Calculated properties

Q: What does HSE give for CoRu₇ (space group Fm3̄m) (+1.6% biaxial strain parallel to (001))?
A: The volume is 13 Å³/atom.

Q: What does PBE+U give for SnHgEuSe₄ (space group Ama2)?
A: The volume is 30 Å³/atom.

Task: estimate the GGA-PBEsol result for SrCa2N2 (space group P-3m1).
Answer: volume 18 Å³/atom

Q: What does GGA-PBEsol give for GaZnCo₄N₂ (space group P6̄m2)?
A: The volume is 10 Å³/atom.

Q: What does DFT-LDA give for TiPtPb (space group F-43m)?
A: The volume is 20 Å³/atom.

Task: estimate the GGA-PBEsol result for Cu2B2S3Se (space group P1) (C2 order with 50% unlike pairs).
Answer: volume 14 Å³/atom

Q: What does GGA-PBEsol give for Pt₃Mo (space group P6₃/mmc)?
A: The volume is 15 Å³/atom.

Task: estimate the GGA-PBEsol result for Co₂Cr₄CAs (space group P3̄m1).
Answer: volume 11 Å³/atom

Task: estimate the HSE result for Ga2Sn4BiAs (space group Aem2) (+1.2% biaxial strain in the (001) plane).
Answer: volume 32 Å³/atom

Task: estimate the r²SCAN result for Al₃Ir₇ (space group C2/m).
Answer: volume 14 Å³/atom

Task: estimate the GGA-PBEsol result for Al₄Ni₇Y (space group Pm).
Answer: volume 13 Å³/atom

Task: estimate the rVV10 result for C₂₄H₁₂ (space group P2₁/c) (3 GPa).
Answer: volume 8 Å³/atom
When C24H12 (P21/c) at ambient pressure is measured, the volume is 9.85 Å³/atom (diffraction).

Q: What does GGA-PBEsol give for HgMgBeSe₃ (space group Cm)?
A: The volume is 23 Å³/atom.

Task: estimate the GGA-PBEsol result for BiCuBaS₃ (space group P2₁/m).
Answer: volume 24 Å³/atom

Q: What does PET-OMat-S (machine-learned potential) give for Ni₅Hf₄Y (space group P4/mmm)?
A: The volume is 17 Å³/atom.

Task: estimate the r²SCAN result for Ti2TaAl3 (space group Cmmm) (-2.4% uniaxial strain along [100]).
Answer: volume 16 Å³/atom

Q: What does GGA-PBEsol give for AgRuF₆ (space group P3̄1c) (20 GPa)?
A: The volume is 11 Å³/atom.

Q: What does GGA-PBEsol give for PbZrO3 (space group R3c)?
A: The volume is 14 Å³/atom.
Measurements on PbZrO3 (Pbam) find a volume of 14.27 Å³/atom (100 K, diffraction).

Q: What does SevenNet-l3i5 (machine-learned potential) give for Ga₂PdPtTi₂ (space group P6̄m2)?
A: The volume is 16 Å³/atom.

Task: estimate the PET-MAD-S 1.6 (machine-learned potential) result for Ga₆As₃P₂Sb (space group Cm) (+3% uniaxial deformation along [001]).
Answer: volume 23 Å³/atom

Task: estimate the GGA-PBEsol result for SnMoV₂ (space group Ama2) (-1.5% biaxial strain parallel to (010)).
Answer: volume 15 Å³/atom

Task: estimate the PET-MAD-S 1.6 (machine-learned potential) result for SnPb₃S₄ (space group P1̄) (C2/m-type order, 42% pairs of dissimilar atoms).
Answer: volume 26 Å³/atom

Q: What does r²SCAN give for Pb₄ZnS₃Se₂ (space group I4/mmm)?
A: The volume is 27 Å³/atom.

Task: estimate the GFN1-xTB (tight binding) result for CoNiSi4 (space group Pmmn) (-3% biaxial strain in the (100) plane) (remark: doubtful: it relaxed to a cell whose proportions differ from the given one's by over 8%).
Answer: volume 14 Å³/atom